First-principles data

1. InGa6Sb7 (R3m): PET-OMat-S (machine-learned potential) heat of formation -0.13 eV per atom
2. SnMgSiGeN4 (Cm), +2% equibiaxial strain in (001), other strain components zero: HSE06@PBE theoretical energy gap 1.84 eV
3. Na2VMoO4 (C2/m): GGA-PBEsol (remark: doubtful) density of states within about 0.2 eV of the Fermi energy 0.380 states/eV per atom, spin polarization near E_F 3.66 %, largest single-site spin moment (m_max) 1.293 μ_B
4. cubic double perovskite Sr2NiMoO6, (001) plane strained biaxially by -1%: GGA-PBEsol largest single-site spin moment (m_max) 1.550 μ_B, elastic strain energy 2.336 meV atom⁻¹, mean in-plane normal stress in the tension-positive convention -2.976 GPa; vs experimental value: Sr2NiMoO6 (I4/m): ordered moment 1.88 μB (for Ni, at 20 K, by neutron diffraction, on a powder)
5. CaMnBi2 (P4/nmm): MACE-MPA-0 (machine-learned potential) (remark: not the ground state) atomic volume 28.1 Å^3/atom; vs experimental value: volume 28.05 Å³/atom (diffraction)
6. Heusler TiCo2Sn (Fm-3m), P = 1.5 GPa: LAK Fermi velocity averaged over the Fermi surface 4.534 10⁵ m/s, largest single-site spin moment (m_max) 1.389 μ_B; vs experimental value: TiCo2Sn (Fm-3m) at ambient pressure: ordered moment 1.03 μB (for Co, Moment per Co)
7. pseudobrookite MgTi2O5, +4.5% [010]/[001] shear strain: GGA-PBEsol elastic strain energy 5.679 meV atom⁻¹, shear stress σ_s 3.567 GPa
8. WO3 (Pm-3m), under uniaxial strain of -2% in the [110] direction: r2SCAN meta-GGA (remark: doubtful) CBM effective mass 0.26 m_e; vs experimental value: unstrained WO3 (P21/c): electron mass 0.9 m_e (298 K, approximate value)
9. hexagonal InGaO3 (P63/mmc), +2% equibiaxial strain in (0001), other strain components zero: HSE06@PBE theoretical energy gap 2.78 eV; vs experimental value: unstrained InGaO3 (β-Ga2O3 type, C2/m): band gap 3.3 eV (approximate)
10. SnSiO4 (Cmmm), -3% biaxial strain in the (001) plane: GGA-PBEsol longest O–neighbour distance in the first coordination sphere 2.223 Å, strain component in the direction normal to (001) 2.253 %
11. NbSi2O6 (C222): DFT-LDA (remark: doubtful: it includes the strain energy of another functional's geometry) heat of formation -2.77 eV per atom
12. MnSnTa2O8 (C2/m): B3LYP largest single-site spin moment (m_max) 4.531 μ_B
13. W2IrNi (Pmmm): GGA-PBEsol theoretical energy gap 0.00 eV
14. K2InGaSe4 (I-42m): MACE-MPA-0 (machine-learned potential) elastic stiffness coefficient c44 3.98 GPa, Poisson's ratio (Voigt–Reuss–Hill average) 0.305, polycrystalline longitudinal sound velocity 2.652 km s⁻¹, transverse elastic wave velocity in the polycrystal 1.404 km s⁻¹, θ_D from the mean sound velocity 152.1 K
15. AgInI2 (I4/mcm), (110) plane strained biaxially by +2%: MACE-MPA-0 (machine-learned potential) elastic strain energy 2.720 meV atom⁻¹, mean in-plane normal stress in the tension-positive convention 0.599 GPa
16. GeInSbS4 (R3m): r2SCAN+rVV10 atomic volume 22.8 Å^3/atom